DFT results

formula, symmetry, system, theory, remark, result, measured
BiZn2ScO6, R3, "Au on the Zn site (site 2 of 2), 1/8 substitution", SCAN+rVV10, doubtful: it includes the strain energy of another functional's geometry, ΔE_sub 5.04 eV, -
hexagonal perovskite Nb4Ba5O15, -, -, r2SCAN meta-GGA, -, unit-cell parameter a 5.810 Å; lattice constant c 11.81 Å, "a = 5.795, c = 11.788 Å (293 K, powder X-ray diffraction)"
As14Be2Te19, P1, far pair, r2SCAN+D3(BJ), "doubtful: the cells may differ in a second way, such as a distortion that only some of them made, so their differences needn't come from the stated change", pair binding energy (negative = bound) -2.623 eV, -
ZrHf7C2N2, C2, -, GGA-PBEsol, -, atomic volume 15.8 Å³/atom, -